Within r2SCAN+rVV10, VWSe2Te2 in P3m1 is found to have a V/N of 23.1 Å^3/atom.

TiS3 in Cmcm ((010) in-plane biaxial strain of -1.5%) was studied in PET-MAD-S 1.6+D3(BJ) (machine-learned potential), where its V/N equals 18.2 Å^3/atom. In the lab, unstrained TiS3 (P21/m) shows a volume of 18.12 Å³/atom (293 K, diffraction).